At the HSE06+D3 level, HI3 (space group P21/m) (pressure: 4.5 GPa) shows a lattice constant a of 5.426 Å, a lattice constant b of 3.986 Å, a lattice constant c of 10.84 Å, a density of 5.522 g/cm³, a mean distance to the nearest neighbour of 2.142 Å and a shortest distance from I to its first shell of neighbours of 1.628 Å.
At the r2SCAN level, Cd2HgZnTe4 (space group Pm) shows a lattice constant a of 7.483 Å, a lattice constant b of 4.548 Å, a lattice constant c of 7.893 Å, a density of 6.189 g/cm³, a mean distance to the nearest neighbour of 2.749 Å and a β of the conventional cell of 90.03 °.
According to r2SCAN, Mg4La2PtZn (space group Amm2) has a density of states within about 0.2 eV of the Fermi level of 0.581 states/eV per atom, a shear modulus (Hill average) of 26.99 GPa, a Young's modulus (Hill average) of 69.25 GPa, a Poisson's ratio (Hill average) of 0.283, a longitudinal speed of sound in a polycrystal of 4.027 km/s and a transverse speed of sound in a polycrystal of 2.216 km/s.
According to PBEsol, Cs2CaPbBr6 (space group Fm-3m) has a calculated smallest direct gap of 3.617 eV.
According to r2SCAN, Hf2CrRh (space group P4/mmm) has a density of states within about 0.2 eV of the Fermi level of 0.517 states/eV per atom, a mean Fermi velocity of 3.437 10⁵ m/s, a spin polarisation near the Fermi level of -52.42 % and a largest spin moment on one atom of 1.901 μB.
According to LDA, BaIr2In5 (space group Immm) has a density of states within about 0.2 eV of the Fermi level of 0.503 states/eV per atom.
At the r2SCAN level, CsLiHgF6 (space group P-31m) shows a volume of 18.1 Å³/atom.
According to LDA, C8H26Al2N4 (space group P-1) has a mean electron mass of 0.98 m_e.
In the lab, unstrained BiVO4 (I41/amd) shows a volume of 14.63 Å³/atom (diffraction). At the PBEsol level, tetragonal zircon BiVO4 (space group I41/amd) (+2.4% biaxial strain in the (001) plane) shows a volume of 14.7 Å³/atom.
According to r2SCAN, Hg4SnSe2Te3 (space group R3m) has a density of 8.955 g/cm³, a mean distance to the nearest neighbour of 2.941 Å, a lattice constant a of 4.248 Å, a lattice constant c of 52.04 Å and a mean distance from the Hg site to its 6 nearest neighbours of 2.996 Å.
According to PBEsol, Eu4Sb2O (space group I4/mmm) (biaxially strained by +2.4% in the (001) plane) has a strain normal to the (001) plane of -1.365 %.
According to LDA, TaMo3S5Te3 (space group Pm) (remark: doubtful: it includes the strain energy of another functional's geometry) has an energy of formation of -0.84 eV/atom.
According to LDA, Sr2CoPd3Ge4 (space group P-4m2) (remark: doubtful: it includes the strain energy of another functional's geometry) has an energy of formation of -0.64 eV/atom.
At the PBEsol level, Sr2CaIrSe6 (space group P21/c) shows a lowest optical phonon at the zone centre (negative if imaginary) of -78.61 cm⁻¹.
According to r2SCAN, Zr5NiZn4 (space group P4/mmm) (biaxially strained by -0.8% in the (001) plane) has a strain normal to the (001) plane of 1.233 %.
At the r²SCAN+rVV10 level, Mo2RuTe4 (space group P-1) (remark: doubtful: it includes the strain energy of another functional's geometry) shows an energy of formation of -0.35 eV/atom.
According to SevenNet-0 (machine-learned potential), La2ScAlO6 (space group P-6m2) has a volume of 17.8 Å³/atom.
According to r2SCAN, Sc6As4TeS (space group C2/m) (+2% [001] uniaxial strain, lateral dimensions fixed) has a mean distance to the nearest neighbour of 2.689 Å, a shortest distance from As to its first shell of neighbours of 2.667 Å and a longest distance from As to its first shell of neighbours of 2.797 Å.
In experiments on SnTe (Fm-3m) at ambient pressure, the volume is 31.11 Å³/atom (diffraction). According to PBEsol, CsCl-type SnTe (pressure: 8 GPa) has a volume of 24.5 Å³/atom.
According to r2SCAN, Mg2Hg3ZnS6 (space group P3m1) has a mean electron mass of 0.14 m_e.
According to SevenNet-0 (machine-learned potential), Cu8Pb (space group I4/mmm) (remark: without LO-TO splitting) has a top optical phonon of 205 cm-1.
At the PBEsol+SOC level, AgHoO2 (space group R-3m) (remark: not the ground state) shows a largest spin moment on one atom of 3.688 μB and a largest orbital moment on one atom, in size of 3.165 μB.
According to r2SCAN, K2FeRuO6 (space group R3m) (-1.5% [0001] uniaxial strain) has a net moment of 0.18 μB/atom.
At the MS2 level, Nb3Al (space group P4/mmm) (remark: doubtful) shows a mean Fermi velocity of 3.387 10⁵ m/s.